Compound & Space group & Case & Method & Remark & Result & measured \\
\hline
Ti$_2$PtPdSi$_4$ & Pm, #6 & - & PBE & - & V/N 15.7 Å³ per atom & - \\
MnP-type IrSi & Pnma, #62 & - & LDA & - & theoretical E$_{gap}$ 0.00 eV & - \\
Li$_2$MgSb$_2$O$_7$ & I4/mmm, #139 & at p = 3 GPa & PBE & - & a 3.906 Å; unit cell dimension c 18.08 Å; mass density 4.740 g cm⁻³; mean nearest-neighbor separation 2.022 Å; shortest O–X distance (X in the first shell) 1.931 Å; maximum distance from O to its first-shell neighbors 2.050 Å & - \\
CaMgPI & R3m & - & MACE-MPA-0+D3(BJ) (machine-learned potential) & - & elastic constant C$_{44}$ 14.49 GPa & - \\
cubic double perovskite Ba$_2$ZnReO$_6$ & - & - & r2SCAN & - & net magnetic moment μ 0.10 μB/atom & saturation moment per atom 0.024 μB (powder, 2 K, SQUID magnetometry) \\
TiGeO$_4$ & Pmn2$_1$, #31 & - & LDA+U & - & m$_h$* (harmonic average over directions) 1.572 m₀ & - \\
GaAlP2 & R3m & -4.5% biaxial strain in the (0001) plane, other dimensions held & LDA & - & ΔE vs. the undeformed cell 58.12 meV/atom; average in-plane stress (tensile positive) -11.15 GPa & - \\
InGa$_2$N$_2$As & P3m1, #156 & at p = 6 GPa & PBEsol & - & V/N 14.7 Å³ per atom & - \\
ordered Sn$_{0.25}$Si$_{0.75}$ & P$\bar{4}$m2, #115 & - & GFN1-xTB (tight binding) & - & V/N 24.1 Å³ per atom & - \\
rhombohedral NdAlO$_3$ & - & - & HSEsol & - & maximum local spin moment 2.839 μB & - \\
NbW$_2$ & I4/mmm, #139 & - & revTPSS & - & heat of formation -0.04 eV/atom & - \\
CsSnBrCl$_2$ & P4/mmm, #123 & - & PBE & - & V/N 37.4 Å³ per atom & - \\
ScInGa$_2$O$_6$ & P3m1, #156 & at p = 2 GPa & PBEsol & - & static ε$_r$ 19.9 & - \\
ordered ZnS$_{0.5}$Te$_{0.5}$ & P3m1, #156 & sheared by +3.38% between the [1$\bar{1}$00] and [11$\bar{2}$0] axes & LDA & doubtful: the gap is so narrow that the bands may be inverted & CBM effective mass 0.11 m₀ & - \\
ordered Sn$_{0.25}$Si$_{1.75}$GeC & P3m1, #156 & - & revTPSS & doubtful: it includes the strain energy of another functional's geometry & heat of formation 0.32 eV/atom & - \\
ordered Ga$_{1.5}$Al$_{1.5}$N$_2$As & Pmm2, #25 & - & r2SCAN & - & a 3.412 Å; b-axis lattice constant 3.463 Å; unit cell dimension c 14.36 Å; mass density 4.854 g cm⁻³; mean nearest-neighbor separation 2.031 Å; shortest As–X distance (X in the first shell) 2.339 Å & - \\
ThOs2Ge2 & I4/mmm & - & r2SCAN & - & a 4.305 Å; unit cell dimension c 9.924 Å; mass density 13.69 g cm⁻³; mean nearest-neighbor separation 2.624 Å & - \\
KBSi2O6 & P212121 & at 3 GPa & PBEsol & - & V/N 11.7 Å³ per atom & KBSi2O6 (P212121) at ambient pressure: volume 12.23 Å³/atom (diffraction) \\
La$_2$Ni$_2$GaAs & Imm2, #44 & +1.5% (001) biaxial strain & PBEsol & - & DOS within ~0.2 eV of E$_F$ 0.648 states/eV per atom; ΔE vs. the undeformed cell 2.622 meV/atom; average in-plane stress (tensile positive) 1.543 GPa & - \\
GaSi$_2$ & P$\bar{3}$m1, #164 & - & WC & - & mean Fermi speed 12.49 10⁵ m/s & - \\
Ta2NbN3 & P-62m & - & rSCAN & - & DOS within ~0.2 eV of E$_F$ 0.111 states/eV per atom & - \\
ScAl$_3$O$_6$ & R3, #146 & fixed ScGa$_3$O$_6$ cell & PBEsol & - & CBM effective mass 0.51 m₀ & - \\
wurtzite BeO & - & +1.2% (0001) biaxial strain & PBE & - & a 2.746 Å; unit cell dimension c 4.388 Å; mass density 2.899 g cm⁻³; mean nearest-neighbor separation 1.664 Å; shortest O–X distance (X in the first shell) 1.664 Å; maximum distance from O to its first-shell neighbors 1.672 Å & unstrained BeO (wurtzite, P63mc): a = 2.698, c = 4.379 Å, density 3.01 g/cm³ (X-ray density) \\
KLiTe & P4/nmm & +3% biaxial strain in the (001) plane & LDA & doubtful & m$_h$* (harmonic average over directions) 0.596 m₀ & - \\